Calculated properties

- Ga3Al2AsSb4 [R3m], [0001] axis strained by -2.4%, remaining dimensions unchanged: DFT-r2SCAN lowest ω_opt(Γ) (< 0 if imaginary) 35.13 cm⁻¹
- 1T-SnS2: PBEsol on HSE06 bands+SOC mean mobility of electrons over crystal directions at 300 K 54.76 cm2/V·s, electron mobility perpendicular to the c axis at 300 K 64.64 cm2/V·s, mobility of electrons parallel to the c axis at T = 300 K 35.02 cm2/V·s, electron mobility along the stress direction at 300 K 64.64 cm2/V·s, electron mobility μ_e at 300 K averaged over directions normal to the stress axis 49.83 cm2/V·s; vs expt.: electron mobility = 50 cm²/(V s) (single crystal), electron mobility = 51.5 cm²/(V s) (295 K, Hall mobility, highest value in a review's table)
- Sn2P2Te5 [P-3m1]: DFT (LDA) enthalpy of formation -0.03 eV atom⁻¹
- VNb [P4/nmm]: DFT (LDA) (remark: without LO-TO splitting) highest optical phonon frequency at Γ 268 cm⁻¹